Relaxed structures from a DFT study of interstitial O in Bi2Se3 (R-3m)

They can include metastable forms and reference structures, such as a clean host or a free molecule. Learned potentials proposed many of the starting structures, and made any amorphous part.

A periodic cell (Bi20OSe30), relaxed in r2SCAN+rVV10 with forces of up to 0.32 eV/Å left:
51
Lattice="-10.3616 3.5894 0 -4.1447 -4.7858 -9.76 -6.217 -5.9823 9.76" pbc="T T T"
Bi -12.431 -2.363 -7.83
Bi -8.288 -2.368 -7.814
Se -10.378 -3.578 -6.271
Se -6.213 -3.552 -6.251
Se -12.418 0.018 -6.278
Se -14.487 -3.511 -6.244
Se -16.551 -4.801 -3.493
Se -8.323 -4.812 -3.467
Se -12.445 -4.702 -3.453
Se -14.539 -1.189 -3.466
Se -10.367 -1.195 -3.47
Se -6.219 -1.213 -3.472
O -11.069 -7.731 -2.726
Bi -18.646 -6.058 -2.051
Bi -14.503 -5.965 -1.923
Bi -6.259 -5.991 -1.9
Bi -8.301 -2.377 -1.916
Bi -4.157 -2.398 -1.909
Bi -12.475 -2.334 -1.922
Bi -10.399 1.214 -1.929
Bi -10.425 -5.811 -1.803
Se -10.342 -10.731 -0.012
Se -16.566 -7.173 -0.021
Se -8.317 -7.17 -0.01
Se -14.502 -3.577 0.005
Se -6.248 -3.604 0.023
Se -12.394 0.044 0.033
Se -8.283 0.004 0.003
Se -4.059 0.062 -0.035
Se -12.466 -7.14 0.092
Se -10.369 -3.499 0.093
Bi -10.365 -8.351 1.941
Bi -16.583 -4.823 1.882
Bi -8.285 -4.776 1.923
Bi -14.474 -1.162 1.918
Bi -6.213 -1.178 1.939
Bi -2.037 -1.147 1.933
Bi -12.44 -4.764 1.988
Bi -10.332 -1.143 1.98
Se -6.171 -6.007 3.429
Se -14.533 -5.956 3.502
Se -10.356 -5.958 3.51
Se -8.231 -2.358 3.511
Se -12.417 -2.329 3.511
Se -4.11 -2.343 3.467
Se -6.141 -4.162 5.834
Se -8.362 -7.247 6.303
Se -14.465 -3.666 6.255
Se -10.369 -3.593 6.282
Bi -12.404 -4.808 7.842
Bi -8.274 -4.722 7.825

A periodic cell (Bi20OSe30), relaxed in HSE06 with forces of up to 0.22 eV/Å left:
51
Lattice="-10.3616 3.5894 0 -4.1447 -4.7858 -9.76 -6.217 -5.9823 9.76" pbc="T T T"
Bi -12.455 -2.38 -7.907
Bi -8.224 -2.553 -7.629
O -5.882 -3.364 -7.403
Se -12.454 0.021 -6.412
Se -14.495 -3.561 -6.343
Se -10.496 -3.592 -6.344
Se -6.799 -3.928 -5.608
Se -8.209 -4.733 -3.575
Se -16.569 -4.781 -3.526
Se -12.445 -4.758 -3.485
Se -14.42 -1.155 -3.481
Se -10.367 -1.206 -3.492
Se -6.194 -1.177 -3.47
Bi -14.534 -5.963 -1.996
Bi -6.156 -5.979 -2.005
Bi -8.272 -2.336 -1.97
Bi -10.353 1.219 -1.964
Bi -18.641 -5.998 -1.946
Bi -10.462 -6.029 -1.949
Bi -12.406 -2.361 -1.936
Bi -4.125 -2.367 -1.923
Se -12.36 -7.1 -0.157
Se -8.205 -7.128 -0.132
Se -14.509 -3.607 -0.089
Se -6.218 -3.584 -0.055
Se -16.483 -7.219 0.011
Se -10.339 -3.579 -0.045
Se -8.309 -0.024 -0.048
Se -4.151 0.006 0.013
Se -12.417 0.114 0.02
Bi -10.289 -8.335 1.697
Bi -14.507 -1.209 1.842
Bi -16.545 -4.819 1.853
Bi -12.412 -4.769 1.863
Bi -8.275 -4.792 1.863
Bi -10.382 -1.181 1.866
Bi -6.249 -1.225 1.872
Bi -2.131 -1.067 2.086
Se -14.474 -5.969 3.405
Se -10.367 -6.003 3.353
Se -6.204 -5.987 3.371
Se -4.215 -2.481 3.393
Se -12.436 -2.384 3.388
Se -8.301 -2.405 3.389
Se -8.293 -7.183 6.271
Se -14.477 -3.589 6.286
Se -10.377 -3.619 6.274
Se -6.246 -3.645 6.305
Bi -12.411 -4.77 7.832
Bi -8.311 -4.819 7.817
Se -16.558 -2.4 9.647

A periodic cell (Bi20OSe30, charge -2), relaxed in HSE06 with forces of up to 0.13 eV/Å left:
51
Lattice="-10.3616 3.5894 0 -4.1447 -4.7858 -9.76 -6.217 -5.9823 9.76" pbc="T T T"
Bi -12.409 -2.495 -7.909
Bi -8.261 -2.364 -7.839
Se -14.488 -3.622 -6.373
Se -10.356 -3.632 -6.37
Se -6.217 -3.58 -6.32
Se -12.424 -0.352 -6.234
Se -16.555 -4.813 -3.483
Se -12.495 -4.756 -3.453
Se -8.357 -4.808 -3.503
Se -14.485 -1.172 -3.453
Se -10.37 -1.217 -3.434
Se -6.212 -1.219 -3.43
Bi -18.633 -5.98 -1.965
Bi -10.381 -5.979 -1.957
Bi -6.237 -5.987 -1.979
Bi -14.499 -5.964 -1.868
Bi -12.446 -2.398 -1.891
Bi -8.308 -2.429 -1.921
Bi -4.179 -2.409 -1.892
Bi -10.358 1.221 -1.925
Se -8.309 -7.179 -0.223
Se -14.63 -3.543 -0.06
Se -8.268 -0.093 -0.07
Se -12.328 0.048 -0.07
Se -16.596 -7.151 -0.019
Se -12.424 -7.175 0.014
Se -20.677 -7.141 -0.031
Se -10.364 -3.644 -0.02
Se -6.237 -3.643 -0.027
Se -4.127 0.002 0.003
Bi -14.418 -1.114 1.835
Bi -12.579 -4.761 1.884
Bi -10.302 -1.271 1.884
Bi -6.219 -1.262 1.894
Bi -2.011 -1.121 1.89
Bi -10.119 -8.239 2.138
Bi -8.305 -5.073 2.128
Bi -16.823 -4.649 2.12
O -8.29 -7.169 2.817
Se -12.416 -2.351 3.389
Se -8.263 -2.388 3.448
Se -4.089 -2.356 3.399
Se -14.548 -5.97 3.453
Se -10.694 -5.806 3.524
Se -5.892 -5.786 3.497
Se -8.294 -7.176 6.33
Se -14.455 -3.637 6.274
Se -6.25 -3.615 6.291
Se -10.345 -3.583 6.352
Bi -12.432 -4.76 7.856
Bi -8.276 -4.779 7.881

A periodic cell (Bi20OSe30), relaxed in DD-RSH-CAM with forces of up to 0.20 eV/Å left:
51
Lattice="-10.3616 3.5894 0 -4.1447 -4.7858 -9.76 -6.217 -5.9823 9.76" pbc="T T T"
Bi -12.451 -2.373 -7.901
Bi -8.213 -2.551 -7.621
O -5.875 -3.356 -7.388
Se -12.465 0.021 -6.385
Se -14.487 -3.56 -6.322
Se -10.485 -3.585 -6.329
Se -6.788 -3.918 -5.602
Se -8.2 -4.731 -3.61
Se -16.573 -4.778 -3.542
Se -12.448 -4.76 -3.499
Se -14.419 -1.163 -3.503
Se -10.364 -1.207 -3.511
Se -6.194 -1.171 -3.488
Bi -14.539 -5.967 -2
Bi -10.464 -6.034 -1.955
Bi -6.157 -5.975 -2.008
Bi -8.268 -2.34 -1.979
Bi -10.354 1.22 -1.97
Bi -18.643 -6.004 -1.947
Bi -12.408 -2.36 -1.942
Bi -4.127 -2.376 -1.93
Se -12.355 -7.093 -0.165
Se -8.211 -7.13 -0.137
Se -14.514 -3.609 -0.089
Se -6.218 -3.583 -0.051
Se -8.308 -0.025 -0.05
Se -16.477 -7.22 0.016
Se -10.34 -3.581 -0.045
Se -4.15 0.005 0.012
Se -12.416 0.119 0.027
Bi -10.318 -8.348 1.707
Bi -14.511 -1.21 1.85
Bi -16.556 -4.825 1.859
Bi -12.412 -4.77 1.871
Bi -8.277 -4.796 1.869
Bi -10.38 -1.18 1.873
Bi -6.253 -1.229 1.875
Bi -2.124 -1.061 2.096
Se -14.477 -5.964 3.425
Se -10.372 -6.002 3.376
Se -6.205 -5.99 3.393
Se -4.208 -2.476 3.41
Se -12.435 -2.384 3.409
Se -8.302 -2.406 3.414
Se -8.297 -7.188 6.249
Se -10.377 -3.621 6.249
Se -14.482 -3.594 6.26
Se -6.239 -3.645 6.278
Bi -12.412 -4.761 7.826
Bi -8.307 -4.816 7.805
Se -16.56 -2.403 9.646

A periodic cell (Bi20OSe30, charge -2), relaxed in DD-RSH-CAM:
51
Lattice="-10.3616 3.5894 0 -4.1447 -4.7858 -9.76 -6.217 -5.9823 9.76" pbc="T T T"
Bi -12.409 -2.491 -7.899
Bi -8.261 -2.364 -7.834
Se -14.49 -3.624 -6.356
Se -10.357 -3.633 -6.346
Se -6.222 -3.582 -6.295
Se -12.42 -0.343 -6.209
Se -16.554 -4.818 -3.505
Se -12.492 -4.759 -3.47
Se -8.356 -4.802 -3.53
Se -14.489 -1.172 -3.469
Se -10.37 -1.218 -3.454
Se -6.214 -1.226 -3.443
Bi -18.635 -5.978 -1.973
Bi -10.373 -5.974 -1.963
Bi -6.242 -5.99 -1.986
Bi -14.499 -5.962 -1.873
Bi -12.443 -2.398 -1.893
Bi -8.316 -2.43 -1.926
Bi -4.172 -2.406 -1.897
Bi -10.364 1.219 -1.931
Se -8.31 -7.18 -0.229
Se -14.627 -3.543 -0.061
Se -8.268 -0.087 -0.07
Se -12.332 0.045 -0.064
Se -16.599 -7.152 -0.023
Se -12.423 -7.175 0.011
Se -20.674 -7.143 -0.033
Se -10.365 -3.644 -0.021
Se -6.234 -3.641 -0.035
Se -4.129 0.002 0.006
Bi -14.423 -1.116 1.841
Bi -12.576 -4.76 1.888
Bi -10.302 -1.276 1.889
Bi -6.22 -1.264 1.901
Bi -2.009 -1.117 1.893
Bi -10.109 -8.236 2.149
Bi -8.305 -5.085 2.136
Bi -16.833 -4.642 2.131
O -8.291 -7.169 2.779
Se -4.086 -2.355 3.419
Se -12.416 -2.348 3.415
Se -14.542 -5.967 3.474
Se -10.688 -5.81 3.55
Se -5.899 -5.789 3.523
Se -8.265 -2.384 3.469
Se -8.293 -7.178 6.305
Se -14.453 -3.639 6.262
Se -10.343 -3.578 6.33
Se -6.257 -3.613 6.275
Bi -12.426 -4.761 7.849
Bi -8.278 -4.785 7.875
